r2SCAN+rVV10 predicts that CsRbHfCl4Br2 [I-4m2] (remark: doubtful) has a conduction-band effective mass of 1.48 m_e. PET-OMat-S (machine-learned potential) gives MgCo [P4/mmm] (remark: without LO-TO splitting) a highest-frequency Γ mode without LO–TO splitting of 298 1/cm. PBEsol+SOC gives CrCe3N [Pm-3m, No. 221] (cell parameters taken from Ce3AlN) a net spin moment of 0.41 μ_B/atom. r2SCAN meta-GGA predicts that L12 Pt3Ti [Pm-3m] has an average volume per atom of 15.1 Å³ per atom. In experiments on it, the volume is 14.80 Å³/atom (diffraction). DFT (PBEsol) predicts that PbSnBa2O6 [C2/m, No. 12] (uniaxial [100] strain of +2%, laterally clamped) has a total energy per atom referenced to zero strain of 3.888 meV/atom and a uniaxial tensile stress (negative in compression) of 4.095 GPa. DFT (PBEsol) predicts that B1 lanthanum monoselenide (remark: without LO-TO splitting) has a highest-frequency Γ mode without LO–TO splitting of 188 1/cm. HISS predicts that ZnAg2Sc [Fm-3m, No. 225] has an average volume per atom of 17.8 Å³ per atom. PET-OMat-S (machine-learned potential) gives Sn2TlMn3Ti6 [Cmmm, No. 65] a G_Hill of 26.27 GPa, a Young's modulus E in the Hill approximation of 72.46 GPa, a Poisson's ratio (Hill) of 0.379, a polycrystalline longitudinal sound velocity of 4.260 km s⁻¹, an aggregate shear-wave velocity V_S of 1.880 km s⁻¹ and a Debye temperature from elastic constants of 247.5 K. r2SCAN meta-GGA predicts that 10H-zinc sulfide [P63mc, No. 186] ((11-20) in-plane biaxial strain of +0.75%) (remark: without LO-TO splitting) has a highest-frequency Γ mode without LO–TO splitting of 338 1/cm. Experimentally, unstrained ZnS (F-43m) has a highest zone-centre phonon of 277.5 cm⁻¹ (16 K, Raman scattering). GFN1-xTB (tight binding) predicts that 2H-silicon carbide (+3.6% [11-20]/[1-100] shear strain) has a total energy per atom referenced to zero strain of 6.282 meV/atom and a shear stress τ of 4.937 GPa. DFT (PBEsol) gives AlAu [P213, No. 198] a lowest optical phonon frequency at Γ (imaginary shown as negative) of 45.06 1/cm. PET-OMAD-S (machine-learned potential) predicts that HfTa2NbC4 [Pmmm] has an average volume per atom of 11.2 Å³ per atom.